Simulation summary

tetragonal ordered Mo0.5W0.5O3 in No. 99, (001) biaxial strain, ε = -2% by PET-MAD-S 1.6 (machine-learned potential) -> volume 13.9 Å³/atom
rhombohedral YZnPS in No. 166 by r²SCAN+D3(BJ) -> volume 21.6 Å³/atom
tetragonal UAsTe in No. 129, (001) biaxial strain, ε = +3% by MS0 -> volume 25.7 Å³/atom [expt.: unstrained UAsTe (P4/nmm): volume = 25.36 Å³/atom (diffraction)]
tetragonal carbon dioxide (CO2) in No. 136, external pressure of 0.5 GPa by PBEsol+D3(BJ) -> volume 13.5 Å³/atom [expt.: CO2 (Pa-3) at ambient pressure: volume = 14.82 Å³/atom (150 K, diffraction)]